## CaZnTi2O6 [P4/mmm]
MACE-MPA-0 (machine-learned potential) results
remark: without LO-TO splitting
highest zone-center phonon frequency: 778 cm⁻¹

## YSc2N3 [P-3m1]
DFT (PBE) results
remark: without LO-TO splitting
highest zone-center phonon frequency: 602 cm⁻¹

## InF3 [R-3c], at 4 GPa
DFT (r2SCAN) results
volume: 13 Å³ per atom
experimental value: InF3 (R-3c) at ambient pressure: volume = 15.19 Å³/atom (diffraction)

## ordered Mg0.5Cd0.25Zn0.25O [P4mm]
HSE06@PBE results
calculated smallest direct gap: 3.184 eV

## SrZrO2Te [P4/mmm]
LDA (VWN) results
mean electron effective mass: 0.28 electron masses

## PtNi3SiGe3 [Pm]
DFT (PBEsol) results
volume: 14 Å³ per atom

## YScGa4N6 [Cm]
PET-OMAD-S (machine-learned potential) results
volume: 13 Å³ per atom

## zinc-blende GaP, -2% isotropic strain within the (001) plane
HSE06@PBE results
calculated band gap: 2.1 eV
experimental value: unstrained GaP (F-43m): band gap = 2.24 eV (300 K)

## ordered Mo0.5W0.5N [P-3m1]
PET-OMAD-S (machine-learned potential) results
formation energy: -0.5 eV per atom

## VCrMo2N4 [P-3m1], -3.6% (0001) biaxial strain, out-of-plane dimension fixed
DFT (PBE) results
remark: doubtful
mean distance to the nearest neighbour: 2.041 Å
shortest distance from N to its first shell of neighbours: 1.999 Å
longest distance from N to its first shell of neighbours: 2.138 Å

## GaBP2 [P-4m2], at 20 gigapascals
SCAN results
volume: 14 Å³ per atom

## InCl [Pm-3m]
DFT (PBEsol) results
calculated band gap: 0.8 eV

## WC-type MoN [P-6m2]
DFT (PBE) results
density of states within about 0.2 eV of the Fermi level: 0.562 states/eV per atom
mean Fermi velocity: 6.114 10⁵ m/s
energy relative to the NiAs type structure: 86.53 meV/atom

## hexagonal GaN
r2SCAN+D3(BJ) results
calculated band gap: 2.5 eV
experimental value: band gap = 3.4 eV (wurtzite, at Γ)

## LiAgPbN2 [P-4m2]
DFT (PBEsol) results
remark: without LO-TO splitting
highest zone-center phonon frequency: 458 cm⁻¹

## ordered AlP0.5As0.5 [Ima2]
DFT (PBEsol) results
mean electron effective mass: 0.30 electron masses

## CsSrAl7Ge [P4mm]
PET-OMat-S (machine-learned potential) results
elastic constant C44: 6.33 GPa

## GaAl2Sb3 [P3m1]
DFT (PBEsol) results
calculated band gap: 0.3 eV

## FeB-type LaSi [Pnma]
MACE-MPA-0 (machine-learned potential) results
volume: 25 Å³ per atom
experimental value: volume = 25.16 Å³/atom (diffraction)

## ordered Hf0.25Zr0.75O2 [Pmm2], applied [100]–[010] shear of +4.5%
HSE06@PBE results
calculated band gap: 6.0 eV

## NbWO5 [I4mm], at 3 gigapascals
DFT (PBEsol) results
change in volume: -2.114 %

## Si5C3 [Pm], ε_[100] = +2%, uniaxial
GFN1-xTB (tight binding) results
density of states within about 0.2 eV of the Fermi level: 0.134 states/eV per atom
energy relative to the unstrained cell: 3.923 meV/atom
uniaxial stress, positive in tension: 4.437 GPa

## ZrMoN2 [P-3m1], P-3m1 configuration, 25% heteroatomic pairs
DFT (PBEsol) results
volume: 11 Å³ per atom

## TaWCo3Cu [R3m]
EAM (force field) results
elastic constant C44: 69.18 GPa